Simulation summary

Compound & Symmetry & Functional & Result & measured \\
\hline
Ga₂Se₅ & I4/m & SevenNet-0 (machine-learned potential) & shear modulus (Hill average) 13.26 GPa; Young's modulus (Hill average) 32.30 GPa; elastic constant C11 27.66 GPa; elastic constant C12 6.13 GPa; elastic constant C13 13.32 GPa; elastic constant C33 72.13 GPa & - \\
Ge₂Si₂WZr & C2/m & PET-OMAD-S (machine-learned potential) & shear modulus (Hill average) 96.65 GPa; Young's modulus (Hill average) 237.1 GPa; Poisson's ratio (Hill average) 0.226; longitudinal speed of sound in a polycrystal 5.689 km/s; transverse speed of sound in a polycrystal 3.384 km/s; elastic Debye temperature 446.2 K & - \\
CuGa₂Ta & P4/mmm & PET-OMAD-S (machine-learned potential) & shear modulus (Hill average) 65.42 GPa; Young's modulus (Hill average) 169.6 GPa; elastic constant C11 204.8 GPa; elastic constant C12 103.7 GPa; elastic constant C13 101.8 GPa; elastic constant C33 223.9 GPa & - \\
Na4Cd2S2TeSe & Cm & DFT (PBEsol) & shear modulus (Hill average) 14.43 GPa; Young's modulus (Hill average) 37.21 GPa; highest zone-centre vibration of the computed cell 279.2 cm⁻¹; energy of mixing from Na2CdSTe and Na2CdSSe in the P3m1 structure 2.735 meV/atom; Poisson's ratio (Hill average) 0.289; longitudinal speed of sound in a polycrystal 3.498 km/s & - \\
TaTiMo10 & C2/m & MACE-MPA-0 (machine-learned potential) & shear modulus (Hill average) 107.0 GPa; Young's modulus (Hill average) 286.1 GPa; highest zone-centre vibration of the computed cell 267.0 cm⁻¹; energy of mixing from TiMo5 and TaMo5 in the Cmmm structure -2.113 meV/atom; Poisson's ratio (Hill average) 0.337; longitudinal speed of sound in a polycrystal 6.487 km/s & - \\
Ga₂O₃ & Pnnm & DFT (PBEsol) & shear modulus (Hill average) 23.84 GPa; Young's modulus (Hill average) 51.00 GPa; Poisson's ratio (Hill average) 0.070; longitudinal speed of sound in a polycrystal 3.474 km/s; transverse speed of sound in a polycrystal 2.362 km/s & Ga2O3 (C2/m): shear modulus = 79.9 GPa (single crystal, resonant ultrasound spectroscopy); Ga2O3 (β, C2/m): Young's modulus = 228 GPa (single crystal), Poisson's ratio = 0.295 (298 K, Voigt average of measured single-crystal stiffnesses) \\
Cu₂O₅Zn₃ & R3m & SevenNet-0 (machine-learned potential) & shear modulus (Hill average) 26.18 GPa; Young's modulus (Hill average) 73.49 GPa; elastic constant C11 182.3 GPa; elastic constant C12 116.4 GPa; elastic constant C13 92.35 GPa; elastic constant C33 177.6 GPa & - \\
CuAu-ordered CuInS₂ & P4̄m2 & PET-OMAD-S (machine-learned potential) & shear modulus (Hill average) 23.48 GPa; Young's modulus (Hill average) 63.62 GPa; elastic constant C11 118.4 GPa; elastic constant C12 39.96 GPa; elastic constant C13 62.59 GPa; elastic constant C33 89.72 GPa & - \\
SiGe9 & R3m & MACE-MPA-0 (machine-learned potential) & shear modulus (Hill average) 43.20 GPa; Young's modulus (Hill average) 108.7 GPa; elastic constant C11 140.0 GPa; elastic constant C12 46.31 GPa; elastic constant C13 38.09 GPa; elastic constant C33 148.3 GPa & - \\
HgNa₂S₄Si & I4̄2m & PET-OMat-S (machine-learned potential) & shear modulus (Hill average) 9.73 GPa; Young's modulus (Hill average) 26.82 GPa; elastic constant C11 46.45 GPa; elastic constant C12 33.94 GPa; elastic constant C13 26.91 GPa; elastic constant C33 64.58 GPa & - \\
BiMn₄Ni₄Sb₃ & P4̄3m & PET-OMat-S (machine-learned potential) & shear modulus (Hill average) 47.65 GPa; Young's modulus (Hill average) 122.4 GPa; elastic constant C11 151.5 GPa; elastic constant C12 66.13 GPa; elastic constant C44 51.30 GPa; Poisson's ratio (Hill average) 0.284 & - \\
AsMn₅ & Cmmm & MACE-MPA-0 (machine-learned potential) & shear modulus (Hill average) 66.71 GPa; Young's modulus (Hill average) 176.2 GPa; Poisson's ratio (Hill average) 0.321; longitudinal speed of sound in a polycrystal 5.495 km/s; transverse speed of sound in a polycrystal 2.821 km/s; elastic Debye temperature 416.2 K & - \\
Ta4CuAl3 & P3m1 & SevenNet-l3i5 (machine-learned potential) & shear modulus (Hill average) 14.19 GPa; Young's modulus (Hill average) 41.15 GPa; elastic constant C11 142.6 GPa; elastic constant C12 137.6 GPa; elastic constant C13 112.5 GPa; elastic constant C33 230.4 GPa & - \\
Al₃InP₃Sb & Pmm2 & DFT (PBEsol) & shear modulus (Hill average) 36.70 GPa; Young's modulus (Hill average) 94.08 GPa; Poisson's ratio (Hill average) 0.282; Vickers hardness (empirical estimate) 5.542 GPa; longitudinal speed of sound in a polycrystal 5.783 km/s & - \\
ZnSnF6 & P312 & PET-MAD-S 1.6 (machine-learned potential) & shear modulus (Hill average) 32.27 GPa; Young's modulus (Hill average) 80.84 GPa; elastic constant C11 81.38 GPa; elastic constant C12 29.80 GPa; elastic constant C13 41.02 GPa; elastic constant C33 114.8 GPa & - \\
AgInMnSe₃ & P1 & DFT (PBEsol) & shear modulus (Hill average) 13.14 GPa; Young's modulus (Hill average) 36.43 GPa; highest zone-centre vibration of the computed cell 235.0 cm⁻¹; largest spin moment on one atom 4.077 μB; Poisson's ratio (Hill average) 0.386; longitudinal speed of sound in a polycrystal 3.585 km/s & - \\